{"formula": "h-boron nitride", "case": "+1% uniaxial strain along [11-20]", "expt.": "unstrained BN (hexagonal, P63/mmc): band gap = 6.4 eV (approximate)", "xc": "HSE06@PBE", "computed bandgap energy [eV]": 4.7}
{"formula": "antimony(III) sulfide (Sb2S3)", "sg": "R-3m, rhombohedral", "expt.": "Sb2S3 (orthorhombic stibnite, Pnma): band gap = 1.7 eV (single crystal, optical absorption)", "xc": "HSEsol", "computed bandgap energy [eV]": 0.5}